DFT results

| Formula | Symmetry | Method | V/N [Å3/atom] | observed |
|---|---|---|---|---|
| MgRhAuIn | P4mm, no. 99 | r²SCAN | 17.0 | - |
| Zr2CoSi | P21/m, no. 11 | r²SCAN | 17.4 | - |
| monoclinic Pb3(PO4)2 | C2/c, no. 15 | r²SCAN+rVV10 | 13.7 | volume 13.90 Å³/atom (298 K, diffraction) |
| Nb5MoSn2 | P-4m2, no. 115 | r²SCAN | 18.2 | - |
| TiH2Br3 | P63/mmc, no. 194 | r²SCAN+U+rVV10 | 24.3 | - |
| YCoSi | Pnma, no. 62 | r²SCAN | 16.8 | - |
| BaAgP | I41md, no. 109 | r²SCAN+rVV10 | 25.7 | BaAgP (P63/mmc): volume 25.76 Å³/atom (diffraction) |
| NpHS | P-6m2, no. 187 | r²SCAN | 16.6 | - |